Simulation summary

Mg2AgB3 in #164 | r2SCAN | net moment 0.00 μB/atom
Li3ScTiV3Co5Ge5 in #8 | r2SCAN+rVV10 | density 6.74 g/cm³ | energy above competing phases 33 meV/atom | cohesive energy 4.54 eV/atom
Mg2Ti3N5 in #166 | r2SCAN | volume 9.7 Å³/atom
ordered W0.5Mo0.5Se2 in #187 | HSE06 | theoretical least direct gap 1.66 eV; vs measured: W0.5Mo0.5Se2 (alloy, P63/mmc): smallest direct gap 1.6 eV (80 K, reflectance)
SnGeO4 in Cmmm, temperature: 300, grain: 20, mass of: Ge, mass: 118.7 | Boltzmann equation in the hybrid HSE06, with Ge's mass set to 118.7 | mean lattice thermal conductivity in grains of 20 nm at 300 K by the Boltzmann equation in HSE06, with one element's mass changed 10.11 W/(m K)
Hg4Sn3 in #166 | r2SCAN | spin polarisation of the current, negative for the minority spin 0.00 % | lowest plasma frequency of any direction 7.55 eV | highest plasma frequency of any direction 8.38 eV | resistivity times mean free path 9.7 10⁻¹⁶ Ω m² | resistivity times mean free path, along the best axis 9.0 10⁻¹⁶ Ω m² | resistivity times mean free path, along the worst axis 11.3 10⁻¹⁶ Ω m²
V2O5 in P4 | r2SCAN+rVV10 | volume 12.1 Å³/atom; vs measured: V2O5 (Pmmn): volume 12.80 Å³/atom (292 K, diffraction)
(10-12)-oriented Sc3Ni2AuSnSb2 surface in #156, nonmagnetic calculation | r2SCAN (remark: may be polar) | surface energy 1.50 J/m2
MgHf3N4 in #221 | r2SCAN | theoretical band gap 0.00 eV
Tb2MgNi6Al9 in #191 | r2SCAN | phonon-limited resistivity at 300 K along the best direction 8.88 μΩ cm | ratio of the highest to the lowest resistivity by direction 4.14 | phonon-limited resistivity at 77 K by Ziman's formula in r2SCAN 2.18 μΩ cm | rise of the phonon-limited resistivity with temperature at 300 K in r2SCAN 0.386 % per K | Drude lifetime of the electrons at 300 K in r2SCAN 18.6 fs | plasma energy in r2SCAN 3.83 eV
ZnS in #205, wavelength: 193 | HSE06 | refractive index at 193 nm on HSE06's bands 2.55 | birefringence at 193 nm on HSE06's bands 0.000
ScSnSe3 in #162 | r2SCAN+rVV10 | net moment 0.00 μB/atom
ScBe6C4 in #166 | phonons alone in r2SCAN, at 300 K | mean free path of electrons at 300 K in r2SCAN 15.8 nm
Mg3GeSb4(BF4)4F18 in #146 | r2SCAN+rVV10 | bulk modulus 32 GPa
AcAs in #225 | r2SCANh | theoretical band gap 0.70 eV
LiLuSn in #216 | r2SCAN | bulk modulus 43 GPa